DFT results

L12 HfPt$_3$ (-0.75% isotropic strain within the (001) plane) was studied in HSE06, where its calculated VBM–CBM gap equals 0.00 eV. Within r2SCAN+D3(BJ)-ATM, Na$_3$WO$_3$F$_3$ (R3, no. 146) is found to have a calculated VBM–CBM gap of 5.06 eV. MgNi$_2$Al (P4/mmm, no. 123) (+2.25% uniaxial deformation along [110], cell otherwise fixed) was studied in HSE12s, where its calculated VBM–CBM gap equals 0.00 eV. In3AlP4 (I-42m) was studied in HISS+SOC, where its calculated VBM–CBM gap equals 2.37 eV. In experiments on In3AlP4 (alloy, P63mc), the band gap is 2.05 eV (nanostructure, 300 K, cathodoluminescence). InAlS$_3$ (Cmc2$_1$, no. 36) was studied in DD-r2SCANH+SOC, where its calculated VBM–CBM gap equals 3.61 eV. Within PBE0, Ba$_2$H$_3$Br (P-3m1, no. 164) ([11-20], [1-100] shear strain component = +3%) is found to have a calculated VBM–CBM gap of 3.79 eV. Within HSE06, ordered Sn$_{0.125}$Ge$_{0.125}$Si$_{0.75}$ (R3m, no. 160) is found to have a calculated VBM–CBM gap of 0.76 eV. In$_6$WO$_{12}$ (R-3, no. 148) was studied in HSE06, where its calculated VBM–CBM gap equals 3.69 eV. Within HSE06+D3(BJ), BiTlSe$_3$ (R3m, no. 160) is found to have a calculated VBM–CBM gap of 0.59 eV. Within DSH, Rb$_2$PdAsP (P2$_1$/m, no. 11) (remark: doubtful: the k-points may have missed a band edge, or a crossing of bands) is found to have a calculated VBM–CBM gap of 2.09 eV. GeSi7 (R3) (on the lattice of SnSi7) was studied in HSE06 (remark: doubtful), where its calculated VBM–CBM gap equals 0.24 eV. tetragonal PbTiO3 (P4mm) was studied in HSE06, where its calculated VBM–CBM gap equals 2.98 eV.